First-principles data

## BaZn2AlGe [No. 107], neutral Zn vacancy (VZn), 25-atom supercell
r2SCAN+SOC results
density of states within about 0.4 eV of the Fermi energy: 0.323 states/eV per atom

## PdS [No. 194]
PET-OMAD-S (machine-learned potential) results
V/N: 15.6 Å^3/atom
lab value: PdS (P42/m): volume = 17.07 Å³/atom (diffraction)

## La2PdAgGe2 [No. 187], neutral interstitial N atom (N_i), 24-atom supercell
SCAN+rVV10 results
density of states within about 0.4 eV of the Fermi energy: 0.547 states/eV per atom

## akimotoite (MgSiO3) [R-3], Se substituting for Mg, 1 in 14
DD-r2SCANH results
theoretical largest E_g near the Fermi energy: 5.615 eV
theoretical HOMO-LUMO gap: 5.615 eV
lab value: undoped MgSiO3 (enstatite, Pbca): band gap = 8.8 eV (300 K, normal-incidence specular reflectance)

## ScWF6 [No. 225], Ta at the W position (TaW), 1-in-4 replacement
DFT-PBEsol results
remark: doubtful: a missing or small moment may come from starting with too little spin, or none
density of states within about 0.4 eV of the Fermi energy: 0.879 states/eV per atom

## TiNi2 [P63/mmc]
DFT-HSE06 results
density of states within about 0.4 eV of the Fermi energy: 0.802 states/eV per atom

## CaPb4S5 [No. 71], (010) slab, 8.8 Å thick
DFT-r2SCAN results
mean nearest-neighbor separation: 2.861 Å
height difference between the highest and lowest nuclei in the film: 5.865 Å
closest atom–atom distance: 2.789 Å

## Hf2CrIn [No. 123], (110) slab, 6.9 Å thick
PBEsol+SOC results
remark: doubtful
total magnetic moment per atom: 0.27 μ_B/atom

## La3RhPt2In3 [No. 157], Sn at the In position (SnIn), 1-in-9 replacement
PBEsol+DMFT results
largest paramagnetic-state d-shell local moment at long times: 0.059 Bohr magnetons
maximum instantaneous local moment of a d shell: 1.159 Bohr magnetons

## Sn2HgBi2 [No. 127]
MS0 results
remark: doubtful
density of states within about 0.2 eV of the Fermi energy: 0.465 states/eV per atom

## TiMo7 [P4/mmm], V substituting for Mo (site 2 of 4), 1 in 28
DFT-PBEsol results
density of states within about 0.4 eV of the Fermi energy: 0.577 states/eV per atom

## AuIn [No. 11]
DFT-HSE06 results
density of states within about 0.4 eV of the Fermi energy: 0.260 states/eV per atom

## Ba3In2Bi4, (010) film, about 7 Å thick (on the ordered crystal's own axes), with Ga for the outermost In
WC results
valence band maximum below the vacuum level: 3.41 eV

## 1T-TiSe2, Te at the Ti position (TeTi), 1-in-9 replacement
r2SCAN+D3(BJ) results
lattice parameter along the a axis: 3.605 Å
c-axis length: 6.022 Å
⟨d_NN⟩ (dopant site, 6-fold coordination): 2.701 Å
relative change in mean atomic volume: 3.626 %

## rock-salt CaO [Fm-3m], Ge substituting for O, 3.7% Ge
DFT-PBEsol results
total magnetization of the cell: 2 Bohr magnetons
max. atomic spin moment m_s: 0.793 Bohr magnetons

## NiAg4Al5 [No. 6], In at the Al position (InAl) (site 1 of 5), 1-in-20 replacement
r2SCAN+rVV10 results
energy of substitution: 0.43 eV

## Cu3AsS4 [No. 215], neutral interstitial K atom (K_i), 32-atom supercell
DFT-HSE06 results
density of states within about 0.4 eV of the Fermi energy: 0.226 states/eV per atom

## Rh14SiGe [No. 42]
TM results
remark: doubtful: it includes the strain energy of another functional's geometry
E_form: -0.15 eV atom⁻¹

## LiCuZnHfS4 [No. 16]
DFT-PBEsol results
E_form: -1.01 eV atom⁻¹

## NaRuBi2O6 [R3], neutral Na interstitial, 30-atom cell, from the pure elements
rev-vdW-DF2 results
remark: doubtful: it includes the strain energy of another functional's geometry
E_form: 0.09 eV

## Ti3Nb3Ge2Si [P-62m], (10-10) surface, 11.8 Å film
DFT-HSE06 results
remark: doubtful: it includes the strain energy of another functional's geometry
specific surface energy: 2.41 J m-2

## LaPdIn4Ga2 [P4/mmm], Mg substituting for In, 1 in 16
SG4 results
density of states within about 0.4 eV of the Fermi energy: 0.295 states/eV per atom

## ZrTiSe2Te2, sheet
r2SCAN+D3(BJ) results
work function Φ: 5.13 eV

## TiCu2Al [No. 194]
PET-OMAD-S (machine-learned potential) results
c44: 64.06 GPa
Poisson's ratio (Voigt–Reuss–Hill average): 0.276
v_L (polycrystal): 6.030 km/s
v_t (polycrystal): 3.354 km/s
Θ_D (elastic): 464.8 K

## Sc6ReO12 [R-3], (10-11) surface, 11.7 Å film
DFT-r2SCAN results
E_vac − E_CBM: 4.50 eV

## PdCoGe [No. 189], neutral antisite Co on the Ge sublattice (CoGe) (next to 3 Co, 2 Ge and 6 Pd), 27 atoms per supercell, pure elements as reference
DFT-HSE06 results
remark: not the ground state; doubtful: it includes the strain energy of another functional's geometry
E_form: 0.67 eV

## Y3TiO6 [No. 146]
DFT-HSE06 results
max. atomic spin moment m_s: 0.765 Bohr magnetons
E_mix (ref. Ti2O3 and Y2O3, both R-3c): 18.89 meV atom⁻¹

## Ga7AsSb6 [No. 44], S at the Sb position (SSb) (site 3 of 3), 1-in-12 replacement
DFT-PBEsol results
remark: doubtful
energy of substitution: -0.21 eV

## InGa3P4 [No. 115], neutral antisite P on the In sublattice (PIn), 32-atom supercell
DFT-HSE06 results
theoretical largest E_g near the Fermi energy: 0.672 eV
theoretical HOMO-LUMO gap: 0.633 eV

## Ta2VN3 [R32]
PET-MAD-S 1.6 (machine-learned potential) results
VRH shear modulus G: 215.7 GPa
Young's modulus (Voigt–Reuss–Hill average): 533.8 GPa
highest Γ-point phonon frequency of the simulation cell: 618.4 cm^-1
E_mix (ref. TaN and VN, both P-6m2): -9.452 meV atom⁻¹
Poisson's ratio (Voigt–Reuss–Hill average): 0.237
v_L (polycrystal): 7.110 km/s

## Y6Ga2Al [No. 189]
MACE-MPA-0 (machine-learned potential) results
c44: 39.74 GPa
Poisson's ratio (Voigt–Reuss–Hill average): 0.341
v_L (polycrystal): 3.941 km/s
v_t (polycrystal): 1.936 km/s
Θ_D (elastic): 215.9 K

## Ni2ZnAl2 [No. 127]
DFT (LDA) results
density of states within about 0.4 eV of the Fermi energy: 0.251 states/eV per atom